In experiments on NaBrO3 (P213), the shear modulus is 16.68 GPa (cubic, single crystal, 298 K, Hill average of single-crystal constants, adiabatic, ultrasonic pulse), the Poisson's ratio is 0.265 (cubic, single crystal, 298 K, Hill average of single-crystal constants, adiabatic, ultrasonic pulse), the C11 is 55.7 GPa (single crystal, 298 K, ultrasonic) and the C12 is 17.1 GPa (at 298 K, by ultrasonic pulse superposition). According to r2SCANh, NaBrO₃ in P2₁3, no. 198 has an isotropic shear modulus of 19.3 GPa, an isotropic Young's modulus of 48.4 GPa, an isotropic Poisson's ratio of 0.256, an elastic constant C11 of 63.3 GPa, an elastic constant C12 of 17.9 GPa and an elastic constant C13 of 17.9 GPa.
At the BLYP level, Bi₂Ge₃O₉ in P6₃/m, no. 176 shows a formation energy of -1.51 eV/atom.
When Fe2B2O5 (P-1) is measured, the band gap is 3.6 eV (absorption edge from diffuse reflectance). At the r2SCAN0 level, Fe₂B₂O₅ in P1̄, no. 2 shows a calculated least direct gap of 4.96 eV.
Experiment gives ThO2 (Fm-3m) a formation enthalpy of -1227 kJ/mol (thorianite, cubic, 298 K). According to vdW-DF2, fluorite ThO₂ has a formation energy of -4.28 eV/atom.
According to r2SCAN+D3, IrAs3 in Im-3 has an elastic constant C33 of 294 GPa, an elastic constant C44 of 93.5 GPa and an elastic constant C66 of 93.5 GPa.
At the revPBE+D3 level, KB₆ in Pm3̄m, no. 221 shows a formation energy of -0.02 eV/atom.
Experimentally, MnNiSb (F-43m) has an ordered moment of 3.79 μB (for Mn, at 15 K, by polarised neutron scattering) and an ordered moment of 0.19 μB (for Ni, at 15 K, by polarised neutron scattering). At the optB86b-vdW level, half-Heusler MnNiSb in F-43m shows a spin moment of Mn of 3.59 μB and a spin moment of Ni of 0.29 μB.
Experimentally, BiVO4 (C2/c) has a bulk modulus of 150 GPa. According to optB86b-vdW, tetragonal zircon BiVO4 in I41/amd has a bulk modulus of 120 GPa.